Computed values

At the GGA-PBE level, Ge6SSe2Te3 in C2/m (under 1.5 GPa) shows a lattice parameter along the a axis of 7.054 Å, a cell parameter along the b axis of 12.21 Å, a lattice parameter c of 7.023 Å, a density of 5.874 g/cm^3, an avg. NN distance r_NN of 2.814 Å and a min. Se–1NN distance of 2.819 Å. According to GGA-PBEsol, In6P5Sb in Cm (+0.5% uniaxial strain along [100]) has a lattice parameter along the a axis of 18.53 Å, a cell parameter along the b axis of 4.218 Å, a lattice parameter c of 8.466 Å, a density of 4.980 g/cm^3, an avg. NN distance r_NN of 2.566 Å and a min. P–1NN distance of 2.539 Å. At the GGA-PBE level, Ba4PbTi5O15 in P4/mmm (ε_biax = +1.5% in the (001) plane) shows a lattice parameter along the a axis of 4.070 Å, a lattice parameter c of 19.82 Å, a density of 6.248 g/cm^3, an avg. NN distance r_NN of 2.172 Å, a min. Ba–1NN distance of 2.848 Å and a maximum first-shell Ba–neighbour separation r_max of 2.878 Å. At the GGA-PBEsol level, NbCo2Al in P4/mmm shows a lattice parameter along the a axis of 2.766 Å, a lattice parameter c of 6.495 Å, a density of 7.943 g/cm^3 and an avg. NN distance r_NN of 2.496 Å. According to GGA-PBEsol, Sr2Pb2ZrSnTi2O12 in I4mm (-3% biaxial strain in the (110) plane) has a lattice parameter along the a axis of 5.629 Å, a lattice parameter c of 15.79 Å, a density of 7.227 g/cm^3, an avg. NN distance r_NN of 2.073 Å, a min. Ti–1NN distance of 1.806 Å and a maximum first-shell Ti–neighbour separation r_max of 2.043 Å. At the GGA-PBEsol level, BiPd in P6_3/mmc (+1.6% uniaxial deformation along [1-100]) shows a lattice parameter along the a axis of 4.304 Å, a lattice parameter c of 5.597 Å, a density of 11.82 g/cm^3, an avg. NN distance r_NN of 2.817 Å, a min. Pd–1NN distance of 2.799 Å and a maximum first-shell Pd–neighbour separation r_max of 2.845 Å. In the lab, unstrained BiPd (sobolevskite, P63/mmc) shows a = 4.23, c = 5.69 Å and a density of 11.88 g/cm³ (X-ray density). At the GGA-PBEsol level, Cs2Tl2I3Cl3 in R3m (ε_biax = +1% in the (0001) plane) shows a lattice parameter along the a axis of 8.379 Å, a lattice parameter c of 19.83 Å, a density of 4.799 g/cm^3, an avg. NN distance r_NN of 2.992 Å, a min. I–1NN distance of 2.938 Å and a maximum first-shell I–neighbour separation r_max of 3.301 Å. According to r²SCAN, TiW2NbSi4 in Pmm2 (+2% uniaxial deformation along [010]) has a lattice parameter along the a axis of 3.091 Å, a cell parameter along the b axis of 8.104 Å, a lattice parameter c of 4.789 Å, a density of 8.594 g/cm^3, an avg. NN distance r_NN of 2.608 Å and a min. W–1NN distance of 2.575 Å. According to rev-vdW-DF2, Ge8SSe7 in Pm (-1.2% uniaxial deformation along [010]) has a lattice parameter along the a axis of 8.840 Å, a cell parameter along the b axis of 3.825 Å, a lattice parameter c of 10.99 Å, a density of 5.208 g/cm^3, an avg. NN distance r_NN of 2.565 Å and a min. Se–1NN distance of 2.582 Å. According to PBE+U, LiCrGe2O6 in C2/c has a lattice parameter along the a axis of 10.28 Å, a cell parameter along the b axis of 8.719 Å, a lattice parameter c of 5.575 Å and a cell angle beta (conventional cell) of 111.2 degrees. According to GGA-PBEsol, BaZrIn6 in P4/mmm (+2% uniaxial deformation along [001]) has a lattice parameter along the a axis of 4.612 Å, a lattice parameter c of 9.490 Å, a density of 7.546 g/cm^3, an avg. NN distance r_NN of 3.192 Å, a min. Ba–1NN distance of 3.262 Å and a maximum first-shell Ba–neighbour separation r_max of 3.455 Å. According to GGA-PBEsol, MnFePt2 in P4/mmm has a lattice parameter along the a axis of 3.841 Å, a lattice parameter c of 3.679 Å, a density of 15.33 g/cm^3 and an avg. NN distance r_NN of 2.659 Å. At the LDA level, PtZnAl4 in I422 (-0.8% uniaxial strain along [001]) shows a lattice parameter along the a axis of 6.139 Å, a lattice parameter c of 4.927 Å, a density of 6.588 g/cm^3, an avg. NN distance r_NN of 2.578 Å, a min. Zn–1NN distance of 2.464 Å and a maximum first-shell Zn–neighbour separation r_max of 2.635 Å. According to rVV10, CuSnO2 in P4/nmm has a lattice parameter along the a axis of 3.869 Å, a lattice parameter c of 8.147 Å, a density of 5.836 g/cm^3 and an avg. NN distance r_NN of 2.049 Å. At the GGA-PBEsol level, Sc2InN3 in Immm (-2.4% biaxial strain in the (001) plane) shows a lattice parameter along the a axis of 3.143 Å, a cell parameter along the b axis of 4.430 Å, a lattice parameter c of 9.726 Å, a density of 6.052 g/cm^3, an avg. NN distance r_NN of 2.198 Å and a min. N–1NN distance of 2.189 Å. According to PBE+D3(BJ), FeTaP2I2 in P-6m2 (+1.6% biaxial strain in the (0001) plane) has a lattice parameter along the a axis of 3.485 Å, a lattice parameter c of 11.98 Å, a density of 7.281 g/cm^3, an avg. NN distance r_NN of 2.537 Å, a min. Fe–1NN distance of 2.298 Å and a maximum first-shell Fe–neighbour separation r_max of 2.298 Å. At the GGA-PBE level, TiTaW2N4 in P3m1 (under 4.5 GPa) shows a lattice parameter along the a axis of 3.050 Å, a lattice parameter c of 12.01 Å, a density of 11.19 g/cm^3, an avg. NN distance r_NN of 1.952 Å, a min. Ta–1NN distance of 1.985 Å and a maximum first-shell Ta–neighbour separation r_max of 2.101 Å. According to GGA-PBE, Ruddlesden–Popper Li2SrNb2O7 in I4/mmm (ε_biax = -1% in the (001) plane) has a lattice parameter along the a axis of 3.940 Å, a lattice parameter c of 18.59 Å, a density of 4.596 g/cm^3, an avg. NN distance r_NN of 2.041 Å, a min. Nb–1NN distance of 1.886 Å and a maximum first-shell Nb–neighbour separation r_max of 2.132 Å. Experimentally, unstrained Li2SrNb2O7 (I4/mmm) has a = 3.958, c = 18.011 Å (diffraction). According to PBE+D3(BJ), WMoS2Se2 in P3m1 (ε_biax = +1% in the (0001) plane) has a lattice parameter along the a axis of 3.246 Å, a lattice parameter c of 12.40 Å, a density of 7.366 g/cm^3, an avg. NN distance r_NN of 2.455 Å, a min. W–1NN distance of 2.420 Å and a maximum first-shell W–neighbour separation r_max of 2.537 Å. According to rev-vdW-DF2, TiMoS3Se in P3m1 (ε_biax = -0.75% in the (0001) plane) has a lattice parameter along the a axis of 3.249 Å, a lattice parameter c of 24.67 Å, a density of 4.697 g/cm^3, an avg. NN distance r_NN of 2.435 Å, a min. Mo–1NN distance of 2.415 Å and a maximum first-shell Mo–neighbour separation r_max of 2.538 Å. At the GGA-PBEsol level, Sn2SiGeO8 in P1 shows a lattice parameter along the a axis of 5.227 Å, a cell parameter along the b axis of 5.239 Å, a lattice parameter c of 9.146 Å, a density of 3.563 g/cm^3, an avg. NN distance r_NN of 1.782 Å and a min. Ge–1NN distance of 1.746 Å. At the GGA-PBE level, HgCd3S3Se in P3m1 shows a lattice parameter along the a axis of 4.254 Å, a lattice parameter c of 13.90 Å, a density of 5.435 g/cm^3 and an avg. NN distance r_NN of 2.592 Å. According to GGA-PBEsol, BaAg2O2 in I4_1/amd has a lattice parameter along the a axis of 5.819 Å, a lattice parameter c of 10.77 Å, a density of 7.016 g/cm^3, an avg. NN distance r_NN of 2.161 Å, a min. Ag–1NN distance of 2.054 Å and a maximum first-shell Ag–neighbour separation r_max of 2.054 Å. According to rev-vdW-DF2, InAlSeTe in P3m1 (ε_biax = +0.8% in the (0001) plane) has a lattice parameter along the a axis of 4.088 Å, a lattice parameter c of 17.04 Å, a density of 4.692 g/cm^3, an avg. NN distance r_NN of 2.669 Å, a min. Se–1NN distance of 2.571 Å and a maximum first-shell Se–neighbour separation r_max of 2.685 Å.